Simulation summary

Crystal  Space group  System  Theory  Remark  Result  experimental value
Na2AuNbO4  P-6m2  -  DFT-PBEsol  -  volume 14.7 Å³/atom  -
ordered Ga1.5Al0.5O3  Cm, monoclinic  +1.6% uniaxial strain along [010]  DFT-PBE  -  volume 10.7 Å³/atom  -
cubic indium nitride  -  -3% biaxial strain in the (001) plane  DFT (LDA)  -  lowest optical phonon at the zone centre (negative if imaginary) 467.8 cm⁻¹  -
ordered Mg0.5Cd0.5WO4  P2, monoclinic  +2.4% uniaxial strain along [001]  DFT-PBE  -  volume 12.3 Å³/atom  -
SnSiO4  P-6m2  -  RPBE  doubtful: it includes the strain energy of another functional's geometry  energy of formation -1.79 eV/atom  -
La2ScFeO6  R-3  at 5 GPa  PET-OMat-S (machine-learned potential)  -  volume 12.1 Å³/atom  -
ordered Hg0.5Zn0.5Se  P3m1, trigonal  on the lattice of HgZnS2  DFT (LDA)  without LO-TO splitting  top optical phonon 278 cm-1  -
trigonal dititanium carbide  R-3m, rhombohedral  -  DFT-PBE  -  lattice constant a 3.086 Å; lattice constant c 14.49 Å; density 4.490 g/cm³; mean distance to the nearest neighbour 2.116 Å  -
NaCoZr2F11  C2/m, monoclinic  +1% uniaxial strain along [010]  PET-OMat-S (machine-learned potential)  -  energy relative to the unstrained cell 0.549 meV/atom; uniaxial stress, positive in tension 1.182 GPa  -
Hf2TiVN4  P4mm, tetragonal  at 8 GPa  SCAN  -  density of states within about 0.2 eV of the Fermi level 0.468 states/eV per atom  -
aluminum tantalate  P-4m2, tetragonal  at 2.5 GPa  DFT-PBEsol  -  calculated smallest direct gap 3.031 eV  -
Rb2CuAsCl6  P-3m1, trigonal  -  DFT-PBE  doubtful  hole mass (harmonic mean over directions) 4.591 m_e  -
barium tellurite  P21/m, monoclinic  -  HSE06@PBE  -  calculated band gap 3.67 eV  band gap = 3.7 eV (powder, diffuse reflectance)
Mn3AuZn2  Cmmm, orthorhombic  +0.8% uniaxial strain along [001]  MACE-MPA-0 (machine-learned potential)  -  energy relative to the unstrained cell 0.156 meV/atom; uniaxial stress, positive in tension 0.433 GPa  -
KCdSb  P4/nmm, tetragonal  -1.5% uniaxial strain along [110]  DFT-r2SCAN  -  mean transverse strain 0.446 %  -
ordered Sn0.75Si0.25O2  C2/m, monoclinic  +1% biaxial strain in the (001) plane  DFT-r2SCAN  -  volume 11.0 Å³/atom  -
ordered Hf0.5Zr0.5NbO4  C2/m, monoclinic  -  MACE-MPA-0 (machine-learned potential)  -  lowest optical phonon at the zone centre (negative if imaginary) -110.5 cm⁻¹  -
Y2In3AlN6  Cm  on the lattice of Y2Sc3AlN6  WC  -  mean electron mass 0.10 m_e  -
cubic cesium antimonide  -  +1.2% uniaxial strain along [110]  GLLB-SC  doubtful  hole mass (harmonic mean over directions) 0.973 m_e  -
indium fluoride  Pm-3m, cubic  -1% biaxial strain in the (110) plane  MACE-MPA-0+D3(BJ) (machine-learned potential)  without LO-TO splitting  top optical phonon 554 cm-1  -
Pb2BiTaS6  C2/m, monoclinic  -  DFT-PBE  -  hole mass (harmonic mean over directions) 0.426 m_e  -
strontium titanate  P4mm, tetragonal  -  MACE-MPA-0+D3(BJ) (machine-learned potential)  -  energy relative to the Pm-3m structure -0.19 meV/atom  -
CoGe  R-3m  +1% biaxial strain in the (11-20) plane  DFT-PBE  -  density of states within about 0.2 eV of the Fermi level 0.819 states/eV per atom; mean Fermi velocity 3.509 10⁵ m/s; spin polarisation near the Fermi level -23.59 %; largest spin moment on one atom 0.338 μB  -
indium phosphate  P3121, trigonal  -  DFT-r2SCAN  -  mean electron mass 0.49 m_e  -